Simulation summary

Zn2SeTe (P3m1) (+0.75% biaxial strain in the (11-20) plane) was studied in PET-OMat-S (machine-learned potential), where its ΔE vs. the undeformed cell equals 0.816 meV per atom and its avg. in-plane stress (+ = tension) equals 0.653 GPa.
Within PBE, the W-Ag compound W3Ag (P2/m) (external pressure of 5 GPa) is found to have a mean atomic volume of 16.1 Å3/atom.
the Ir-Co-Ni-Al compound IrCo2NiAl4 (Pmmm) (ε_biax = -0.75% in the (001) plane) was studied in r2SCAN, where its electronic density of states near the Fermi level (within about 0.2 eV) equals 0.281 states/eV per atom, its spin polarization P close to the Fermi level equals 28.05 % and its largest atomic spin magnetic moment equals 0.801 μB.
the hafnium titanium vanadium nitride HfTi2V3N6 (C2/m) was studied in PET-OMAD-S (machine-learned potential) (remark: without LO-TO splitting), where its top zone-centre optical mode equals 644 1/cm.
Within LDA, Al2AsN (P3m1) (external pressure of 2 GPa) is found to have an electronic density of states near the Fermi level (within about 0.4 eV) of 0.242 states/eV per atom.
Within PBE, the barium lanthanum tantalum oxide Ba2LaTaO6 (R-3) (external pressure of 16 GPa) is found to have a calculated E_g (direct) of 3.962 eV.
ordered Hf0.5Zr0.5N (P-3m1) was studied in MACE-MPA-0 (machine-learned potential), where its stiffness matrix element C44 equals 123.7 GPa, its Poisson's ratio (Voigt–Reuss–Hill average) equals 0.254, its aggregate compressional wave velocity V_P equals 6.588 km s⁻¹, its speed of sound (shear waves, polycrystal) equals 3.783 km s⁻¹ and its θ_D^el equals 546.9 K.
rock-salt NZr (ε_biax = +1.5% in the (110) plane) was studied in r2SCAN, where its calculated energy band gap equals 0.00 eV. Experiment gives unstrained NZr (Fm-3m) a band gap of 0 eV (a metal, no gap).